Q: What does revTPSS give for Nd2ZnTiO6 [P4/mmm] (remark: doubtful: it includes the strain energy of another functional's geometry)?
A: The formation energy is -2.8 eV/atom.

Task: estimate the PBE result for HfSn3O8 [Pmmm] ([100]–[001] shear strain: +1.5%) (remark: doubtful: the differences between the cells may be largely numerical noise or rounding).
Answer: hole mass (harmonic mean over directions) 1.600 m_e

Q: What does MACE-MPA-0+D3(BJ) (machine-learned potential) give for MgLaScO4 [I4mm] (at 8 GPa)?
A: The volume is 12 Å³/atom.

Q: What does PBEsol give for anatase TiO2 (-0.75% isotropic strain within the (001) plane)?
A: The energy relative to the unstrained cell is 1.159 meV/atom and the mean in-plane stress, positive in tension is -2.081 GPa.

Q: What does CHGNet 0.3.0 (machine-learned potential) give for LaSbAl2O6 [R32]?
A: The volume is 11 Å³/atom.

Task: estimate the PBE result for Hf3ZrTi2N6 [Pm] (+0.75% biaxial strain in the (001) plane).
Answer: density of states within about 0.4 eV of the Fermi level 0.374 states/eV per atom, energy relative to the unstrained cell 1.696 meV/atom and mean in-plane stress, positive in tension 3.307 GPa

Task: estimate the r2SCAN result for ordered Al0.5In0.5N [Cm].
Answer: electron effective mass 0.19 m_e

When HfSiO4 (I41/amd) is measured, the volume is 10.73 Å³/atom (diffraction).
Task: estimate the PBE result for HfSiO4 [Cmmm].
Answer: volume 10 Å³/atom

Q: What does MACE-MPA-0 (machine-learned potential) give for Ni2Cu3 [C2/m] (-2% isotropic strain within the (001) plane)?
A: The volume is 11 Å³/atom.

Task: estimate the LDA result for NbSSe [P3m1] (remark: doubtful: it includes the strain energy of another functional's geometry).
Answer: formation energy -1.1 eV/atom

In the lab, unstrained MgO (rock-salt, Fm-3m) shows a band gap of 7.8 eV (approximate).
Task: estimate the PBE0@PBE result for MgO [P42/mnm] ([001] axis strained by +2%, remaining dimensions unchanged).
Answer: calculated band gap 5.7 eV

Q: What does SevenNet-0 (machine-learned potential) give for AlSb [Pa-3]?
A: The energy relative to the wurtzite structure is 114.6 meV/atom.

Task: estimate the LDA result for Ta2O5 [C2/m] (-1.5% isotropic strain within the (001) plane).
Answer: electron effective mass 0.43 m_e

Q: What does optB88-vdW give for PdP2 [C2/c]?
A: The volume is 17 Å³/atom.

Task: estimate the r2SCAN result for HfNbCN [P3m1].
Answer: density of states within about 0.2 eV of the Fermi level 0.153 states/eV per atom and mean Fermi velocity 4.829 10⁵ m/s

Task: estimate the PBEsol result for Li6CoCl8 [Fm-3m] (-0.8% isotropic strain within the (111) plane).
Answer: magnetic moment 0.2 μB/atom